Calculated properties

Cs2Mn3ZrF12 (R-3m, No. 166); PBE+U; lattice parameter a 7.755 Å; unit-cell parameter c 20.06 Å
ordered W0.5Mo0.5Te2 (P-6m2, No. 187); rev-vdW-DF2; conduction-band effective mass 0.46 m_e
CaNi2Ge2 (I4/mmm, No. 139); LDA; mean atomic volume 15.7 Å³/atom
cubic RbPbI3 (Pm-3m, No. 221); SCAN; hole eff. mass (directional harmonic avg.) 0.139 m_e
AgZn (Pm-3m, No. 221), lattice parameters set to MnZn values; PBEsol (remark: doubtful); G_VRH 57.50 GPa; E_Hill 161.2 GPa; VRH Poisson's ratio 0.401
InGa3O6 (Cm); PBEsol; computed band gap 1.56 eV; vs experiment: In0.5Ga1.5O3 (alloy, monoclinic beta-Ga2O3 type (dominant), C2/m): band gap = 4.55 eV (film)
Sr3HfTi2O9 (P4/mmm, No. 123), external pressure of 4 GPa; PBE; lattice parameter a 3.996 Å; unit-cell parameter c 11.88 Å; density 5.958 g/cm³; mean NN distance 2.125 Å; smallest first-neighbour distance of oxygen 1.917 Å; largest O–ligand distance in the first coordination shell 2.091 Å
ordered MgGa0.5Al1.5O4 (Cm, No. 8), -1.2% [010] uniaxial strain; MACE-MPA-0+D3(BJ) (machine-learned potential); elastic strain energy 0.618 meV per atom; uniaxial normal stress (compression negative) -1.641 GPa
ordered EuSe0.5Te0.5 (R-3m, No. 166); SevenNet-l3i5 (machine-learned potential); softest optical mode frequency at q = 0 (negative if unstable) 62.29 cm^-1
ordered Cd0.5Hg0.5S (P3m1, No. 156); PBE (remark: without LO-TO splitting); ω_max(Γ) 275 cm^-1
Ba3In2O6 (I4/mmm), -1.6% biaxial strain in the (100) plane; PBEsol0; computed Eg^dir 3.418 eV
wurtzite ZnSe (P63mc), +2% biaxial strain in the (0001) plane; PET-MAD-S 1.6 (machine-learned potential); elastic strain energy 6.803 meV per atom; mean in-plane stress σ∥ (positive = tensile) 2.341 GPa
CsCl-type RuAl, biaxial ε∥ = +1.5%, (001) plane; PBE; softest optical mode frequency at q = 0 (negative if unstable) 297.4 cm^-1
3C-SiC (F-43m, No. 216), biaxial ε∥ = +1%, (111) plane; PBE; static dielectric constant ε0 10.5; vs experiment: unstrained SiC (3C, F-43m): static permittivity = 9.6
Ti2CSi (R-3m), at 2 GPa; PBE; lattice parameter a 3.042 Å; unit-cell parameter c 19.42 Å; density 4.347 g/cm³; mean NN distance 2.261 Å; mean distance between the titanium site and the 3 closest atoms 2.112 Å
HfGeSi4N8 (R3m, No. 160), biaxial ε∥ = -3%, (10-10) plane; PBE0@PBE; computed Eg^dir 3.393 eV